formula, space group, experiment, functional, remark, formation energy [eV/atom]
RuNbN2, P-6m2, -, PBEsol, -, -0.19
In2AlP3, I-4m2, -, PBEsol, -, -0.32
InGaAl2N4, I-42m, -, PBEsol, -, -0.88
Zr2CN, R-3m, -, PBEsol, -, -1.48
Hf2ZrTiN4, I4/mmm, -, PBEsol, -, -1.88
Sr3LaBi2, Immm, -, vdW-DF, doubtful: it includes the strain energy of another functional's geometry, -0.81
Mg2HgSSe2, I-4m2, -, PW91, doubtful: it includes the strain energy of another functional's geometry, -0.98
CoTiAl3, P3m1, -, PBEsol, -, -0.29
LaPd2Ga2, I4/mmm, -, PBE, doubtful: it includes the strain energy of another functional's geometry, -0.79
KO3Br, R3m, "formation enthalpy -86 kcal/mol (single crystal, 298 K)", PBE, -, -0.55
MgSiS3, R-3, -, LDA, -, -1.01
WMoBSi, P3m1, -, PBEsol, -, -0.14
KYTe2, R-3m, -, LDA, -, -1.48
WTiC, Cmmm, -, LDA, doubtful: it includes the strain energy of another functional's geometry, -0.43
B2 GaRu, Pm-3m, "formation enthalpy -70.8 kJ/mol (give or take 0.024, by direct synthesis calorimetry)", PET-OMat-S (machine-learned potential), -, -0.25
KBa3, Fm-3m, -, PET-OMAD-S (machine-learned potential), -, 0.10